First-principles data

crystal  space group  observed  theory  mean atomic volume [Å³/atom]
Br₂O₂SmY  P4mm  -  r²SCAN+rVV10  20
I₈Na₆Sr  Fm3̄m  -  r²SCAN+rVV10  35
AcMgRbSe₃  P2₁/m  -  r²SCAN+rVV10  35
Ca₂Sr₂Zn₃  R3̄m  -  r2SCAN meta-GGA  31
Pd₈V₂Zn  C2/m  -  r2SCAN meta-GGA  15
C₂InO₆Rb  R3̄  -  r2SCAN meta-GGA  14
FeRh₂Sc  Fm3̄m  -  r2SCAN meta-GGA  15
As₃C₃Ta₄V₂  C2/c  -  r2SCAN meta-GGA  13
AlHfPt₅  P4/mmm  -  r2SCAN meta-GGA  16
Ho₂Li₃Se₆Tb  C2/m  -  r2SCAN meta-GGA  23
Ca₆N₅V  P6₃/mcm  -  r2SCAN meta-GGA  17
I₆PbTl₄  Pbam  volume 39.36 Å³/atom (diffraction)  r²SCAN+rVV10  39